Simulation summary

PBEsol run on anatase-type zirconium dioxide, +3% biaxial strain in the (001) plane finished: atomic volume = 14.6 Å³/atom; vs experimental value: unstrained ZrO2 (P21/c): volume 11.88 Å³/atom (diffraction)
PBEsol run on Li2FCl in P4/mmm finished: atomic volume = 12.7 Å³/atom
EAM (force field) run on hexagonal Ag1 Pt1 in P-6m2, no. 187 finished: atomic volume = 15.5 Å³/atom
PBEsol run on rhombohedral S1 Se1 Sn2 in R-3m, no. 166 finished: atomic volume = 25.0 Å³/atom
PET-MAD-S 1.6 (machine-learned potential) run on Hg6PAs3 in R-3m finished: atomic volume = 26.4 Å³/atom
PBEsol run on CsKGe2Cl6 in P4/mmm, at 3 GPa finished: atomic volume = 25.5 Å³/atom
PBE run on tetragonal As1 C1 Cs1 Y2 in P4mm, no. 99 finished: atomic volume = 35.2 Å³/atom
PBEsol run on hexagonal yttria in P-3m1, no. 164 finished: atomic volume = 13.2 Å³/atom; vs experimental value: Y2O3 (Ia-3): volume 14.87 Å³/atom (diffraction)